Computed values

With HSE06, we obtain for TlCdCsP2 (space group C2/m) a calculated electronic band gap of 0.65 eV. With HSE06+D3(BJ), we obtain for Nb2SSeTe2 (space group P3m1) a calculated electronic band gap of 0.00 eV. Calculations on H2Ca2O3 (space group P-3m1) with rev-vdW-DF2 yield a calculated electronic band gap of 3.82 eV. With HSE06, we obtain for PbCuS3 (space group P21/m) a calculated electronic band gap of 0.00 eV. With HSE06, we obtain for AgNiY (space group Pmma) a calculated electronic band gap of 0.00 eV. With PBEsol, we obtain for ordered Cd0.6Zn0.4Te (space group Cm) (+1.6% biaxial strain in the (100) plane) a calculated electronic band gap of 0.72 eV. As measured, Cd0.6Zn0.4Te (alloy, F-43m) has a band gap of 1.84 eV (film, 4.5 K, exciton photoluminescence plus binding energy). Calculations on TlSe-type In0.5Ga0.5Te with WC yield a calculated electronic band gap of 0.00 eV. With HSE06, we obtain for AsInPbCl6 (space group P312) (on the lattice of ScInPbCl6) a calculated electronic band gap of 2.94 eV. With optPBE-vdW, we obtain for C3Te2 (space group Cmce) a calculated electronic band gap of 0.62 eV. With OFR2, we obtain for BaFeSbO6 (space group P312) (no spin) a calculated electronic band gap of 0.00 eV. Calculations on PdNiLi2Cs2Se4 (space group Pmm2) with HSE06 yield a calculated electronic band gap of 1.63 eV. Calculations on ordered PbMg0.5Zn0.5Te2 (space group Pmmm) with HSE06 yield a calculated electronic band gap of 0.00 eV. With GW (G0W0@r2SCAN), we obtain for C7H10O5 (space group P1) a calculated electronic band gap of 8.53 eV. Calculations on orthorhombic molybdenum hexafluoride (-0.75% uniaxial strain along [001]) with HSE06+D3(BJ) yield a calculated electronic band gap of 5.79 eV. Calculations on Ir2TiGe (space group Fm-3m) with rSCAN yield a calculated electronic band gap of 0.00 eV. With LDA, we obtain for Ca4AsS2Cl (space group I4/mmm) a calculated electronic band gap of 1.26 eV.